Calculated properties

r²SCAN+D3 gives orthorhombic Cs2CrO4 [#62] a lattice parameter a of 8.398 angstrom, a unit cell dimension b of 6.256 angstrom and a unit-cell edge length c of 11.134 angstrom. Experiment gives it a = 8.363, b = 6.226, c = 11.135 Å (diffraction, on the paper's own axes).
vdW-DF-cx predicts that monoclinic Na2CdGe2Se6 [#9] has a lattice parameter a of 7.578 angstrom, a unit cell dimension b of 13.266 angstrom, a unit-cell edge length c of 12.106 angstrom and a beta of 98.67 deg.
r²SCAN+D3 predicts that monoclinic CuNb3O8 [#14] has a lattice parameter a of 7.488 angstrom, a unit cell dimension b of 5.036 angstrom, a unit-cell edge length c of 15.252 angstrom and a beta of 107.43 deg. When it is measured, a = 7.536 Å (powder X-ray diffraction, on the paper's own axes).
HSE06+D3 predicts that NbPt3 [P21/m] has a lattice parameter a of 4.815 angstrom, a unit cell dimension b of 5.476 angstrom, a unit-cell edge length c of 9.183 angstrom and a beta of 100.75 deg. In experiments on it, b = 5.537 Å (on the paper's own axes).
r2SCAN predicts that D023 ZrAl3 has a lattice parameter a of 4.002 angstrom and a unit-cell edge length c of 17.236 angstrom. Experimentally, ZrAl3 (I4/mmm) has a = 4.01, c = 17.3 Å (D0_23).
optB86b-vdW predicts that monoclinic OsGe2 [#12] has a lattice parameter a of 9.050 angstrom, a unit cell dimension b of 3.115 angstrom, a unit-cell edge length c of 7.714 angstrom and a beta of 119.19 deg.
r²SCANh gives NdScO3 [Pnma] a lattice parameter a of 5.791 angstrom, a unit cell dimension b of 8.006 angstrom and a unit-cell edge length c of 5.569 angstrom. Experimentally, it has a = 5.776, b = 8.003, c = 5.576 Å (orthorhombic perovskite, Pnma setting, powder X-ray diffraction, on the paper's own axes).
HSE06+D3 gives monoclinic Ag2MoI4O14 [#15] a lattice parameter a of 12.433 angstrom, a unit cell dimension b of 5.667 angstrom, a unit-cell edge length c of 17.380 angstrom and a beta of 99.54 deg.
optB86b-vdW predicts that hexagonal PrNi5 [#191] has a lattice parameter a of 4.944 angstrom and a unit-cell edge length c of 3.940 angstrom. As measured, it has a = 4.95, c = 3.97 Å (Zn5Ca type).
BLYP gives cubic Fe3Si [#225] a lattice parameter a of 5.681 angstrom. Experimentally, Fe3Si (Fm-3m) has a = 5.653 Å (D0_3).
HSE06 predicts that Ba2YGaTe5 [Cmc21] has a lattice parameter a of 4.463 angstrom, a unit cell dimension b of 20.365 angstrom and a unit-cell edge length c of 14.291 angstrom. Experiment gives it a = 4.441, b = 20.035, c = 14.053 Å (153 K, diffraction, on the paper's own axes).
rev-vdW-DF2 gives CaZn2N2 [P-3m1] a lattice parameter a of 3.447 angstrom and a unit-cell edge length c of 5.984 angstrom. As measured, CaZn2N2 (P-3m1) has a = 3.464, c = 6.01 Å (powder X-ray diffraction).
r2SCAN predicts that Heusler Pd2TiIn has a lattice parameter a of 6.404 angstrom. Measurements on it find a = 6.365 Å.
MS2 predicts that vacancy-ordered double perovskite Rb2SnBr6 [#225] has a lattice parameter a of 10.797 angstrom. In the lab, Rb2SnBr6 (Fm-3m) shows a = 10.6 Å (J1_1 (K2PtCl6 type), diffraction).
B3LYP predicts that Pd3Pb [Pm-3m] has a lattice parameter a of 4.156 angstrom. Experimentally, Pd3Pb (Pm-3m) has a = 4.021 Å (Cu3Au type, alloy in Pd3Pb + Pd3Pb2 two-phase field, X-ray diffraction).
OFR2 gives BeI2 [I41/acd] a lattice parameter a of 12.231 angstrom and a unit-cell edge length c of 21.233 angstrom. When it is measured, a = 12.19, c = 21.325 Å (diffraction).
vdW-DF3-opt2 predicts that hexagonal HfB2 has a lattice parameter a of 3.133 angstrom and a unit-cell edge length c of 3.479 angstrom. When HfB2 (P6/mmm) is measured, a = 3.142, c = 3.476 Å.
optB86b-vdW predicts that type-II clathrate Na3Si17 has a lattice parameter a of 14.756 angstrom. When Na3Si17 (Fd-3m) is measured, a = 14.717 Å (single crystal, X-ray diffraction from).
vdW-DF-cx predicts that cubic La2Zr2O7 [#227] has a lattice parameter a of 10.762 angstrom. In experiments on it, a = 10.793 Å (298 K).
rVV10 predicts that rhombohedral PtTe [#166] has a lattice parameter a of 4.049 angstrom and a unit-cell edge length c of 20.784 angstrom. In experiments on PtTe (R-3m), a = 3.963, c = 19.983 Å (ZrCl type, monoclinic structure described in idealised rhombohedral symmetry, hexagonal axes).
BEEF-vdW gives BaCuSF [P4/nmm] a lattice parameter a of 4.169 angstrom and a unit-cell edge length c of 9.133 angstrom. Experimentally, it has a = 4.123, c = 9.033 Å.
r²SCAN+rVV10 predicts that AuCl3 [P21/c] has a lattice parameter a of 6.447 angstrom, a unit cell dimension b of 10.945 angstrom, a unit-cell edge length c of 6.273 angstrom and a beta of 112.12 deg. Measurements on AuCl3 (P21/c) find a = 6.57, b = 11.04, c = 6.44 Å (X-ray cell quoted from Acta Cryst. 11, on the paper's own axes).
optB86b-vdW gives Bi2WO6 [Pca21] a lattice parameter a of 5.462 angstrom, a unit cell dimension b of 16.521 angstrom and a unit-cell edge length c of 5.453 angstrom. In experiments on it, a = 5.42 Å (russellite, on the paper's own axes).
rVV10 gives B11 ZrAg [#129] a lattice parameter a of 3.514 angstrom and a unit-cell edge length c of 6.679 angstrom. Experiment gives it a = 3.471, c = 6.603 Å (B11).
LDA predicts that spinel LiTi2O4 [#227] has a lattice parameter a of 8.261 angstrom. In experiments on it, a = 8.403 Å (normal spinel, powder x-ray diffraction).
PBE predicts that rock-salt CdO has a lattice parameter a of 4.768 angstrom. In experiments on it, a = 4.7 Å.
LAK predicts that tetragonal NdVO4 has a lattice parameter a of 7.392 angstrom and a unit-cell edge length c of 6.500 angstrom. Experiment gives it a = 7.329, c = 6.436 Å (zircon).
rVV10 gives monoclinic InSb2S4Cl [#12] a lattice parameter a of 20.031 angstrom, a unit cell dimension b of 3.937 angstrom, a unit-cell edge length c of 11.532 angstrom and a beta of 117.86 deg. As measured, it has a = 19.877, b = 3.852, c = 11.484 Å (293 K, X-ray diffraction, on the paper's own axes).
r²SCAN+rVV10 gives monoclinic CaB4O7 [#14] a lattice parameter a of 7.747 angstrom, a unit cell dimension b of 9.866 angstrom, a unit-cell edge length c of 14.340 angstrom and a beta of 121.79 deg.
revPBE+D3 predicts that monoclinic K3Nb2AsSe11 [#9] has a lattice parameter a of 14.711 angstrom, a unit cell dimension b of 12.583 angstrom, a unit-cell edge length c of 9.760 angstrom and a beta of 100.23 deg.
LAK predicts that orthorhombic K3Cu3Th2S7 [#63] has a lattice parameter a of 4.106 angstrom, a unit cell dimension b of 14.112 angstrom and a unit-cell edge length c of 25.023 angstrom.
LDA gives Sr2SnSe5 [P21212] a lattice parameter a of 11.905 angstrom, a unit cell dimension b of 16.160 angstrom and a unit-cell edge length c of 8.408 angstrom. Measurements on it find a = 12.028, b = 16.541, c = 8.611 Å (293 K, diffraction, on the paper's own axes).